Task: estimate the PBE+D3(BJ) result for GaS (space group R3m) (+2.4% uniaxial strain along [0001]).
Answer: volume 22 Å3/atom
Experimentally, unstrained GaS (P63/mmc) has a volume of 21.57 Å³/atom (diffraction).